Computed values

1. monoclinic BaPrAlTiO<sub>6</sub> (space group #11): HSE06 (remark: 4f levels left out) calculated direct band gap 4.31 eV, bandgap calculated with spin–orbit coupling (SOC) 4.30 eV
2. Ba2NiPtO6 (space group P-3): r2SCAN+U calculated direct band gap 1.49 eV
3. triclinic Rb<sub>6</sub>SbTe<sub>5</sub>O<sub>11</sub>F<sub>7</sub> (space group #2): HSE06 calculated direct band gap 4.92 eV, bandgap calculated with spin–orbit coupling (SOC) 4.88 eV
4. Li3Ba4CuP4 (space group P63/mmc): HSE06 calculated direct band gap 1.14 eV, bandgap calculated with spin–orbit coupling (SOC) 1.14 eV
5. orthorhombic Sr<sub>3</sub>AlSb<sub>2</sub>P (space group #64): HSE06 calculated direct band gap 1.20 eV, bandgap calculated with spin–orbit coupling (SOC) 1.06 eV
6. monoclinic W<sub>3</sub>Te<sub>2</sub>Se<sub>4</sub> (space group #8): HSE06 calculated direct band gap 1.73 eV, bandgap calculated with spin–orbit coupling (SOC) 1.28 eV
7. pyrochlore Sc2Si2O7 (space group Fd-3m): r2SCAN calculated direct band gap 4.37 eV
8. monoclinic GaAl<sub>2</sub>Te<sub>3</sub> (space group #12): HSE06 calculated direct band gap 2.10 eV
9. triclinic Bi<sub>8</sub>In<sub>3</sub>IrTa<sub>3</sub>SbO<sub>28</sub> (space group #1): HSE06 calculated direct band gap 2.40 eV, bandgap calculated with spin–orbit coupling (SOC) 1.84 eV, D<sub>calc</sub> 8.82 g/cc, decomposition energy ΔE<sub>d</sub> (compound minus competing phases) 21 meV/atom
10. tetragonal PbHg<sub>6</sub>Al<sub>8</sub>Te<sub>20</sub> (space group #82): HSE06 calculated direct band gap 0.89 eV
11. monoclinic LuTa<sub>3</sub>O<sub>9</sub> (space group #11): HSE06 calculated direct band gap 5.11 eV
12. ScAl4N5 (space group R3m): HSE06 calculated direct band gap 4.74 eV; vs expt.: Sc0.20Al0.80N (wurtzite, P63mc): band gap = 5.4 eV (film, optical absorption)